First-principles data

When trigonal Ti$_{3}$HfSi$_{2}$C$_{6}$ (P3m1) is calculated with r2SCAN-L, the volume is 12.6 Å³/atom.
We ran HSE06 hybrid DFT on BaFe2SbAs (I4mm) and found that its Poisson's ratio (Hill average) is 0.251, its longitudinal speed of sound in a polycrystal is 4.171 km/s, its transverse speed of sound in a polycrystal is 2.406 km/s and its elastic Debye temperature is 288.8 K.
In the lab, MgGa2S4 (C2/c) shows a volume of 20.81 Å³/atom (diffraction). We ran r2SCAN meta-GGA on MgGa2S4 (P-42m) and found that its volume is 22.0 Å³/atom.
We ran r2SCAN+SOC on Ba2Ca6ZnAg3 (I4mm) (remark: doubtful: it includes the strain energy of another functional's geometry) and found that its formation energy is -0.16 eV/atom.
We ran HSE06 hybrid DFT on trigonal In$_{2}$NAs (P3m1) ((10-10) in-plane biaxial strain of +1.5%) and found that its calculated band gap is 0.00 eV.
We ran CHGNet 0.3.0 (machine-learned potential) on orthorhombic AuCo$_{2}$Fe$_{2}$Ti (Imm2) ((001) in-plane biaxial strain of +2%) and found that its energy relative to the unstrained cell is 3.218 meV/atom and its mean in-plane stress, positive in tension is 2.088 GPa.
We ran HSE12 on orthorhombic MoNb$_{2}$Ta$_{4}$ (Cmmm) (remark: doubtful: differences from other cells or methods may come from unequal k-meshes, smearings or other settings) and found that its highest zone-centre vibration of the computed cell is 325.1 cm⁻¹.
We ran PET-OMat-S (machine-learned potential) on Hf2NbInC (P4/mmm) and found that its lowest optical phonon at the zone centre (negative if imaginary) is 106.8 cm⁻¹.
We ran DD-PBE0 on triclinic AlBr$_{2}$I (P-1) (pressure: 2 GPa) and found that its calculated band gap is 5.11 eV.
When beta-MoGe$_{2}$ is calculated with HSE06 hybrid DFT, the density of states within about 0.4 eV of the Fermi level is 0.106 states/eV per atom and the highest zone-centre vibration of the computed cell is 280.5 cm⁻¹.
We ran HSE06 hybrid DFT on Co7Al (Fm-3m) and found that its lowest optical phonon at the zone centre (negative if imaginary) is 139.4 cm⁻¹.
We ran rSCAN on Mg2ScSn (P4/mmm) and found that its formation energy is -0.42 eV/atom.
When monoclinic Sc$_{3}$LaSe$_{4}$O$_{4}$ (C2) is calculated with MACE-MPA-0 (machine-learned potential) (remark: doubtful: the cell and its end members may not have kept one structure), the energy of mixing from ScSeO and LaSeO in the Cmce structure is 18.65 meV/atom.
When CdS (P63mc) is measured, the shear modulus is 15 GPa. When CdS (hexagonal, P63mc) is measured, the Young's modulus is 42 GPa (polycrystal, 293 K). When tetragonal CdS (P4$_{2}$/mnm) is calculated with DFT (PBEsol), the shear modulus (Hill average) is 12.32 GPa, the Young's modulus (Hill average) is 34.44 GPa, the elastic constant C11 is 61.12 GPa, the elastic constant C12 is 49.21 GPa and the elastic constant C13 is 49.93 GPa.
We ran DFT-LDA on Y2Se3 (P-3m1) and found that its calculated band gap is 0.94 eV.
When trigonal Ru$_{9}$Mo$_{2}$Nb (P-3m1) is calculated with HSE06 hybrid DFT, the calculated band gap is 0.00 eV.
We ran MACE-MPA-0+D3(BJ) (machine-learned potential) on monoclinic Zn$_{2}$CdRbCsO$_{4}$ (Cm) (remark: doubtful: the cell and its end members may not have kept one structure) and found that its energy of mixing from Rb2CdZn2O4 and Cs2CdZn2O4 in the C2/m structure is 4.411 meV/atom.
We ran WC on orthorhombic Ag$_{3}$Ca$_{2}$ (Immm) and found that its density of states within about 0.2 eV of the Fermi level is 0.460 states/eV per atom.
We ran DFT-LDA on monoclinic ordered Hf$_{0.5}$Ti$_{0.5}$Se$_{2}$ (P2/m) ((100) in-plane biaxial strain of -1%) and found that its density of states within about 0.2 eV of the Fermi level is 0.265 states/eV per atom, its energy relative to the unstrained cell is 2.119 meV/atom and its mean in-plane stress, positive in tension is -1.458 GPa.
We ran HSE06+D3 on triclinic GaCl$_{3}$ (P-1) (pressure: 3 GPa) and found that its calculated band gap is 5.28 eV.
We ran r2SCAN meta-GGA on orthorhombic ScBa$_{2}$O$_{3}$ (Immm) (+1.5% strain applied along the [001] axis) and found that its lattice constant a is 3.829 Å, its lattice constant b is 4.169 Å, its lattice constant c is 13.96 Å, its density is 5.479 g/cm³, its mean distance to the nearest neighbour is 2.322 Å and its shortest distance from Ba to its first shell of neighbours is 2.772 Å.
We ran r2SCAN+rVV10 on tetragonal CeNI (P4/nmm) and found that its volume is 24.5 Å³/atom.
When PtPdSe4 (C2/m) (+0.75% biaxial strain in the (100) plane) is calculated with r2SCAN+D3(BJ), the lowest optical phonon at the zone centre (negative if imaginary) is 89.59 cm⁻¹.
When Li2BeZnSb2 (P-4m2) is calculated with HSE06 hybrid DFT, the calculated band gap is 1.33 eV.
We ran DFT (PBEsol) on TiMo2Sb (Ama2) and found that its formation energy is -0.27 eV/atom.
When Li2MgCl4 (Cmmm) is calculated with r2SCAN meta-GGA, the formation energy is -2.12 eV/atom.
As measured, unstrained CoGe2 (phase not stated) has a band gap of 0 eV (metallic, no gap). We ran HSE06 hybrid DFT on CoGe2 (Cmce) (+1.8% shear strain between [001] and [100]) and found that its calculated band gap is 0.00 eV.
We ran MACE-MPA-0 (machine-learned potential) on BaAgGa3 (I4mm) (+1.6% biaxial strain in the (001) plane) (remark: without LO-TO splitting) and found that its highest zone-center phonon is 141 cm-1.
When rhombohedral Sn$_{4}$BeSSe$_{4}$ (R3m) (at the lattice parameters of BeZn$_{4}$SSe$_{4}$) is calculated with optB86b-vdW, the density of states within about 0.2 eV of the Fermi level is 0.388 states/eV per atom.
We ran HSE06 hybrid DFT on tetragonal ZrRb$_{2}$ClI$_{4}$Br (I4mm) and found that its highest zone-centre vibration of the computed cell is 318.2 cm⁻¹.
We ran r2SCAN+D3(BJ) on rhombohedral GaInZn$_{3}$Se$_{6}$ (R3m) (remark: doubtful: the cells may differ in a second way, such as a distortion that only some of them made, so their differences needn't come from the stated change) and found that its formation energy is -0.70 eV/atom.
When triclinic Cd$_{2}$Si$_{3}$GeO$_{10}$ (P-1) is calculated with MACE-MPA-0 (machine-learned potential), the shear modulus (Hill average) is 78.81 GPa, the Young's modulus (Hill average) is 200.2 GPa, the Poisson's ratio (Hill average) is 0.270, the longitudinal speed of sound in a polycrystal is 6.941 km/s, the transverse speed of sound in a polycrystal is 3.893 km/s and the elastic Debye temperature is 583.4 K.